Computed values

Formula	Symmetry	System	Functional	Remark	Result	experiment
alpha-quartz GeO2	P3_121, No. 152	substitutional Hf impurity at the Ge site next to an O-site vacancy, charge +1, spin 1/2, about C1 symmetry, nucleus: Ge with 3 O at 1.77 to 1.78 Å, with the most spin	DD-PBE0 on HSE06 geometries	this charge is never the stable one; the isotropic part lacks core polarization	isotropic hyperfine coupling A_iso of the ⁷³Ge nucleus -665 MHz; b(⁷³Ge) (hyperfine tensor with A∥ = a + 2b) -23.0 MHz	-
the aqueous cleavage of the Ge-O bond of Ge(OH)3-OGe(OH)3 (a cluster model of GeO2) by OH⁻	-	6 further explicit waters, etchant at 1 mol/L, associative path	ωB97M-V/SMD//B3LYP-D4	this method missed its lab check	ΔE_elec of the reactant complex vs. separated reactants -107.5 kJ/mol; electronic energy of the first transition state (Ge–O bond formation with hydrogen transfer) with respect to the isolated reactants -93.8 kJ/mol; ΔEel(separated reactants → intermediate adduct) -124.8 kJ/mol; ΔE(TS2, Ge–O cleavage) relative to separated reactants -89.0 kJ/mol; ΔE_elec of the product complex vs. separated reactants -104.6 kJ/mol	-
As DB (backed by 2 Ga) near the Al2O3/GaAs(001) interface (As-terminated GaAs)	-	0.7 Å into the GaAs from interface 1, the upper As-terminated (001) face of GaAs against Al2O3, total charge 0, reaction: among the atoms of As-H + H2O, a step that breaks As-H and O-H and forms As-As, Al-O and H-H	r2SCAN	one path at one site in one model; a more direct path may be much lower; only H's modes are counted; not checked against measurements	zero-point energy contribution to the forward reaction barrier for hydrogen (¹H) -0.156 eV; change in forward barrier height due to zero-point energy, deuterated -0.110 eV; zero-point vibrational energy correction to the reverse activation barrier, ordinary hydrogen (¹H) -0.019 eV; zero-point vibrational energy correction to the reverse activation barrier, deuterium isotope -0.013 eV; ΔE_ZPE (reaction, H) -0.137 eV; zero-point energy correction to the reaction energy, with deuterium -0.097 eV	-
isolated Al adatom at the A-type step (square microfacet) of Ag(111)	-	-	transition-state theory on RPBE with r²SCAN+rVV10's prefactor	the same calculation in r2SCAN+rVV10 missed its lab check on barriers; the adatom is metastable, as it's lower once it enters or rearranges the surface	step-edge diffusion hop rate per path along the lower side of the step at 25 °C 1.2e+06 s⁻¹; step-edge diffusion hop rate per path along the lower side of the step at 100 °C 2.6e+07 s⁻¹; step-edge diffusion hop rate per path along the lower side of the step at 250 °C 9e+08 s⁻¹; step-edge diffusion hop rate per path along the lower side of the step at 400 °C 6.4e+09 s⁻¹	-
wurtzite-phase Al0.67Sc0.33N(0001) layer between two platinum (111) contacts held at the same potential	-	8 cation planes thick, ordered alloy with zigzag chains of the rarer cation, fcc Pt strained to fit the film, abrupt single-domain model, with Ga in place of all the outermost cations at its top interface, polarized toward the top interface	LDA on r²SCAN+rVV10 geometries	not checked against measurements	change in conduction band offset at the top electrode relative to the stoichiometric interface 0.04 eV	-
cubic OsAl	Pm-3m, No. 221	-	r2SCAN	-	formation enthalpy -0.44 eV per atom	formation enthalpy = -77 kJ/mol (powder, direct synthesis calorimetry)
monoclinic HfO2	P2_1/c, No. 14	substitutional In impurity at the Hf site next to a substitutional In impurity at the Hf site, charge 0, atom: O with 1 O at 1.50 Å, 1 In at 2.16 Å and 1 Hf at 2.22 Å, 2.2 Å from the defect	r2SCAN	-	QTAIM atomic charge of O in the ground state -0.71 e; Δq_Bader(O) relative to the pristine bulk 0.58 e	-
the gas-phase protolysis Hf(CH3O)4 + CH3CH2OH → Hf(CH3CH2O)(CH3O)3 + CH3OH	-	-	transition-state theory with Eckart tunneling on PW6B95-D3(BJ)//ωB97X-D3(BJ)	the same calculation in ωB97M-V missed its lab check on rates; overstated, as the saddle lies below the reactants	decadic logarithm of the reaction rate constant in cm³ per molecule per second at 100 °C in the high-pressure limit -13.6; decadic logarithm of the reaction rate constant in cm³ per molecule per second at 200 °C in the high-pressure limit -13.8; decadic logarithm of the reaction rate constant in cm³ per molecule per second at 300 °C in the high-pressure limit -13.9; decadic logarithm of the reaction rate constant in cm³ per molecule per second at 400 °C in the high-pressure limit -13.9	-
amorphous In-Zn oxide (In:Zn = 1:5)	-	O atom (bonded to 1 In and 3 Zn; 3.56 Å from the defect) at an O vacancy holding one H (charge +1; as H on metal; the missing O was bonded to 2 In and 2 Zn; nearest metals Zn at 2.0 Å, Zn at 2.0 Å, In at 2.2 Å, In at 2.9 Å and Zn at 3.2 Å)	HSE06 on r²SCAN geometries	such values missed their lab check; a learned potential made the glass	¹⁷O quadrupole coupling C_Q (eQV_zz/h) 1.47 MHz	-
O at an interstitial site in amorphous In-Zn oxide (In:Zn = 5:1 at. ratio)	-	at a site where it relaxes in charge state 0 to a peroxide ion, with O–In bonds of 2.19, 2.20 and 2.64 Å on one O and 2.13 and 2.29 Å on the other	DD-PBE0	a learned potential made the glass; not checked against measurements, and a related check on crystals missed; one site in one model; includes a lasting rearrangement of the glass	E_CBM - E(0/2-) 0.81 eV; E(0/2-) - E_VBM 1.73 eV	-
amorphous In-Ga-Zn oxide (In:Ga:Zn = 2:3:1)	-	In atom (bonded to 6 O; to 5 O without the defect; 3.12 Å from the defect) at interstitial H (charge -1; as a hydroxyl; nearest metals Ga at 2.3 Å, Zn at 2.5 Å, In at 2.6 Å, Ga at 3.1 Å and In at 3.1 Å)	r2SCAN	not checked against measurements; a learned potential made the glass; metals trap two of the electrons, and in HSE06 such forms are almost never as stable as charge +1; includes a lasting rearrangement of the glass; without the cell's charged background, about 0.2 eV higher per unit of positive charge; with the core hole its sign may differ	initial-state indium 1s core-electron binding energy minus its mean value in the film without defects 0.15 eV; ΔEB(In 1s, initial state) with respect to the same site in the defect-free cell 0.08 eV	-
bond scission Si2H6* → SiH3SiH2* + H* on Ru/Si-terminated CsCl-structure RuSi(110) bearing 6.2 coadsorbed CO per nm²	-	periodic surface cell of 0.97 square nanometres	RPBE//rev-vdW-DF2	the saddle has no imaginary mode on a rigid slab; any barrier to entering the layer is left out; the top lies below the separated reactants or products	ETS − E(gas-phase reactant) 0.58 eV	-